First-principles data

Task: estimate the HSE06 result for monoclinic TiSrN2O8 in C2/c.
Answer: theoretical minimum direct band gap 3.772 eV

Task: estimate the r2SCAN result for orthorhombic TlU2Se6 in Immm (under biaxial strain of +1.2% in the (001) plane).
Answer: density of states within about 0.2 eV of the Fermi energy 0.217 states/eV per atom, spin polarization P close to the Fermi level 54.18 %, maximum local spin moment 2.027 μ_B, E_strained − E_unstrained 2.269 meV per atom and mean biaxial stress (tension positive) 1.125 GPa

Q: What does PET-OMat-S (machine-learned potential) give for tetragonal CoPd2Ni in I4/mmm?
A: The lowest optical phonon frequency at Γ (imaginary shown as negative) is 129.0 1/cm.

Task: estimate the r²SCAN+D3(BJ) result for monoclinic NbSc2LiO6 in P21/c.
Answer: heat of formation -3.31 eV/atom

Q: What does PET-MAD-S 1.6 (machine-learned potential) give for rhombohedral Mg4HgTe5 in R3m (remark: without LO-TO splitting)?
A: The highest optical phonon frequency at Γ is 286 1/cm.

Task: estimate the MS1 result for orthorhombic NiCoFe in Pnma.
Answer: theoretical band gap Eg 0.00 eV

Q: What does r2SCAN give for orthorhombic Ni4Pd5 in Immm (ε_[100] = +1%, uniaxial)?
A: The theoretical band gap Eg is 0.00 eV.

Task: estimate the r2SCAN result for rhombohedral Zn3Cd2S3Te2 in R3m.
Answer: heat of formation -0.72 eV/atom

Q: What does r2SCAN give for rhombohedral Ni3Ca2P in R-3m?
A: The density of states within about 0.2 eV of the Fermi energy is 0.500 states/eV per atom.

Q: What does HSE06 give for Ag2VPO6 in C2/m?
A: The unit-cell parameter a is 12.61 angstrom, the unit-cell edge length b is 6.258 angstrom, the cell parameter along the c axis is 6.395 angstrom, the ρ_calc is 5.184 g/cc, the avg. NN distance rNN is 1.704 angstrom and the conventional unit-cell parameter β is 88.81 °.
In the lab, it shows a = 12.431, b = 6.298, c = 6.3 Å (single crystal, single-crystal X-ray diffraction, on the paper's own axes).

Task: estimate the r2SCAN result for tetragonal PdBaBN in P4/nmm.
Answer: ρ_calc 6.756 g/cc, avg. NN distance rNN 1.979 angstrom, unit-cell parameter a 4.051 angstrom, cell parameter along the c axis 8.046 angstrom and mean bond length between the Ba site and its 5 nearest neighbours 2.872 angstrom

Task: estimate the SevenNet-l3i5+D3(BJ) (machine-learned potential) result for CdHg3MgTe5 in R3m (at 6 GPa).
Answer: mean atomic volume 30.9 Å³/atom